DFT results

Crystal, Symmetry, Case, Functional, Remark, Result, observed
orthorhombic Zr2CaBaO6, Imm2, -1.5% uniaxial strain along [100], PBE, -, strain-induced change in total energy 2.237 meV atom⁻¹; uniaxial stress (tension positive) -3.181 GPa, -
monoclinic ordered In0.75Ga0.25N, Pm, -1.5% biaxial strain in the (001) plane, PBE, -, volume per atom 14.7 Å^3/atom, -
orthorhombic Zr2HfGeO8, Pmm2, -, MACE-MPA-0 (machine-learned potential), -, ΔHf -2.98 eV per atom, -
t-tellurium, -, +1% biaxial strain in the (0001) plane, PBE+D3(BJ), -, volume per atom 32.2 Å^3/atom, unstrained Te (P3121): volume 33.99 Å³/atom (diffraction)
monoclinic AlInScN3, Cm, -2.4% biaxial strain in the (001) plane, PBEsol, -, volume per atom 12.9 Å^3/atom, -
rhombohedral ordered ZnS0.6Se0.4, R3m, -, PET-OMAD-S (machine-learned potential), -, volume per atom 20.4 Å^3/atom, -
monoclinic Li5In3O4, C2/m, -, PBE, -, crystal density 4.023 g/cm3; mean nearest-neighbour (NN) spacing 1.985 Å; a-axis lattice constant 10.32 Å; lattice parameter b 6.451 Å; c 6.194 Å; lattice angle β of the conventional cell 117.5 °, -
FeAlNAs, P3m1, -, SCAN, not the ground state, volume per atom 16.0 Å^3/atom, -